Simulation summary

formula	space group	case	functional	remark	result	experimental value
La2ScTaO7	Cmmm	keeping the La2LuTaO7 lattice	PBE	doubtful	hole effective mass (harmonic mean over directions) 1.322 m0	-
Bi2OSI2	P-4m2	-	r2SCAN+D4	-	ΔEf -0.7 eV per atom	-
AgO	P42/mmc	+1.6% biaxial strain parallel to (001)	PBE	-	electronic DOS in a window of about ±0.2 eV centered on the Fermi energy 0.424 states/eV per atom; mean Fermi velocity ⟨vF⟩ 3.696 10⁵ m/s; strain energy 2.478 meV per atom; mean in-plane normal stress in the tension-positive convention 1.625 GPa	-
PtPdSi2	Pmn21	+1% biaxial strain parallel to (010)	r2SCAN	-	average volume per atom 15 Å3/atom	-
MoTaN2	P4/mmm	-	PBE	-	frequency of the lowest Γ-point optical mode (negative values denote imaginary frequencies) -345.4 cm⁻¹	-
SnMoO4	Cmmm	-	PBE	-	net magnetization 0.3 μ_B/atom	-
CrTaS2Se2	P3m1	-0.75% biaxial strain in the (0001) plane	rev-vdW-DF2	-	electronic DOS in a window of about ±0.2 eV centered on the Fermi energy 0.491 states/eV per atom; strain energy 1.595 meV per atom; mean in-plane normal stress in the tension-positive convention -1.728 GPa	-
RbCuMnN2	P-4m2	under an applied pressure of 6 GPa	PBEsol	-	net magnetization 0.6 μ_B/atom	-
ordered Ge0.5Si0.5O2	P21/c	-	PBEsol	-	electron effective mass 0.36 m0	-
Fe2CoNiB4	Pm	-	PBE	-	net magnetization 0.2 μ_B/atom	-
AsTe	Fm-3m	+2.4% strain applied along the [111] axis	PBE	-	frequency of the lowest Γ-point optical mode (negative values denote imaginary frequencies) 132.4 cm⁻¹	-
ZrTi2N3	P-3m1	-1.5% biaxial strain parallel to (0001)	PBEsol	-	average volume per atom 10 Å3/atom	-
Ba3HfPb2O9	P4/mmm	at 3 GPa	PBEsol	-	unit cell dimension a 4.212 Å; c 12.62 Å; density 8.516 g/cm^3; mean distance to the closest neighbouring atom 2.263 Å; average distance from the Pb site to its 6 nearest neighbors 2.119 Å	-
ordered Hf1.5Zr1.5O	C2	+2% biaxial (001) strain at constant perpendicular cell length	SevenNet-l3i5 (machine-learned potential)	-	strain energy 11.97 meV per atom; mean in-plane normal stress in the tension-positive convention 5.042 GPa	-
AlB3N4	P-6m2	at 2 GPa	LDA	-	computed E_gap 3.3 eV	-
InBNP	P3m1	-	MACE-MPA-0 (machine-learned potential)	-	ΔEf -0.1 eV per atom	-
zinc-blende ZnSe	-	+2% biaxial (001) strain at constant perpendicular cell length	RPBE+D3	-	strain energy 6.129 meV per atom; mean in-plane normal stress in the tension-positive convention 2.346 GPa	-
GeBi2Te4	-	nanosheet, in-plane εxx = εyy = +0.5%	HSE06	doubtful	electron affinity (EA) 4.2 eV	-
SiSeI2	C2/m	-	r2SCAN	doubtful: it includes the strain energy of another functional's geometry	ΔEf 0.0 eV per atom	-
SnGe2Te3	Immm	-	PET-OMat-S (machine-learned potential)	-	average volume per atom 29 Å3/atom	-
SrCaFe2O6	P4/mmm	-	SevenNet-l3i5 (machine-learned potential)	without LO-TO splitting	highest optical phonon frequency at Γ 497 cm⁻¹	-
ordered In0.5Ga0.5P	P3m1	+2% strain applied along the [11-20] axis	PBEsol	-	strain energy 2.832 meV per atom; uniaxial stress (+ tensile, − compressive) 1.992 GPa	-
W3Re	Pm-3n	-	PBEsol	-	ΔEf 0.0 eV per atom	-
L12 AuCu3	Pm-3m	-	LDA	-	average volume per atom 12 Å3/atom	volume 13.08 Å³/atom (diffraction)
SnGeSi4	Imm2	-	PBEsol	doubtful: the gap is so narrow that the bands may be inverted	electron effective mass 0.28 m0	-
B1 TiC	-	under an applied pressure of 6 GPa	PBEsol	-	average volume per atom 10 Å3/atom	TiC (Fm-3m) at ambient pressure: volume 10.13 Å³/atom (diffraction)
W2Mo2SSe7	P3m1	-	GFN1-xTB (tight binding)	-	hole effective mass (harmonic mean over directions) 1.161 m0	-
Sc2H3P3O9	P63/m	+1.2% biaxial strain parallel to (0001)	HSE03	-	computed E_gap 6.3 eV	-
MoSiC2	P63mc	-	PBE	-	electronic DOS in a window of about ±0.2 eV centered on the Fermi energy 0.357 states/eV per atom	-
Co10Pd5Ni	Pm	+2% strain applied along the [001] axis	SevenNet-0 (machine-learned potential)	-	strain energy 2.888 meV per atom; uniaxial stress (+ tensile, − compressive) 3.615 GPa	-
NbVNi6	C2/m	-2% strain applied along the [001] axis	PBEsol	-	longest Nb–X distance (X = first-shell neighbor) 2.566 Å; mean strain normal to the load axis 0.799 %	-
TaP	I41md	keeping the TaAs lattice	PBE	-	computed E_gap 0.0 eV	unstrained TaP (I41md): band gap 0 eV (metallic, no gap)